Simulation summary

* CdThNAs (space group R-3m), +1.5% axial strain in the [11-20] direction: SevenNet-0+D3(BJ) (machine-learned potential) volume 20.5 Å³/atom
* LaSnC (space group P4/nmm): hybrid DFT (HSE06) volume 23.9 Å³/atom
* ScAlNAs (space group R3m): hybrid DFT (HSE06) volume 17.9 Å³/atom
* Ti2S2SeTe (space group P3m1): r2SCAN+rVV10 volume 21.8 Å³/atom
* InAl2Rh (space group I-4m2): DFT (LDA) volume 15.6 Å³/atom
* Ir2MoTi3 (space group Cmmm), (001) in-plane biaxial strain of -1%: DFT (PBEsol) volume 14.6 Å³/atom
* AlMo4MgC2 (space group P-6m2): r2SCAN+SOC volume 13.8 Å³/atom
* NiRuY2 (space group P4/mmm): PET-OMat-S (machine-learned potential) volume 19.5 Å³/atom
* Zr2N2Te (space group P63/mmc), -2% biaxial strain in the (0001) plane: DFT (PBEsol) volume 15.9 Å³/atom
* hcp Mg: r2SCAN+D3(BJ) volume 21.8 Å³/atom [experiment: volume 23.24 Å³/atom (diffraction)]
* HgPbSeTe (space group Cm): DFT (r2SCAN) volume 33.3 Å³/atom
* orthorhombic SiS2, -1.5% axial strain in the [010] direction: PBEsol+D3(BJ) (remark: doubtful: it relaxed to a cell whose proportions differ from the given one's by over 8%) volume 22.0 Å³/atom [experiment: unstrained SiS2 (Ibam): volume 24.65 Å³/atom (diffraction)]
* SbB3N4 (space group P-4m2): mBEEF volume 8.2 Å³/atom
* Nb4B2SnS (space group P-6m2): rVV10 volume 15.7 Å³/atom
* InB3As2Sb2 (space group C2): PET-OMat-S (machine-learned potential) volume 19.5 Å³/atom
* L12 Ir3Ta: WC volume 14.7 Å³/atom [experiment: volume 14.70 Å³/atom (diffraction)]
* L10 IrMn (space group P4/mmm), +0.75% uniaxial strain along [001]: SevenNet-l3i5 (machine-learned potential) volume 13.0 Å³/atom [experiment: unstrained IrMn (P4/mmm): volume 13.53 Å³/atom (diffraction)]
* SnHfO4 (space group Cmmm): DFT (PBEsol) volume 12.3 Å³/atom
* stannite SnCdCu2Se4 (space group I-42m): hybrid DFT (HSE06) volume 24.8 Å³/atom [experiment: volume 24.26 Å³/atom (diffraction)]
* MnCr2 (space group Cmcm): hybrid DFT (HSE06) volume 10.9 Å³/atom
* Zn3BeTe4 (space group P-43m): MACE-MPA-0 (machine-learned potential) volume 28.0 Å³/atom
* Ru2Ni (space group P-3m1), +0.8% biaxial strain in the (0001) plane: TM volume 12.9 Å³/atom
* C (space group Fd-3m), +1.2% axial strain in the [111] direction: AIREBO (force field) volume 5.7 Å³/atom [experiment: unstrained C (Fd-3m): volume 5.67 Å³/atom (323 K, diffraction)]
* Ca3SrF8 (space group Pm-3m): DFT (r2SCAN) volume 14.1 Å³/atom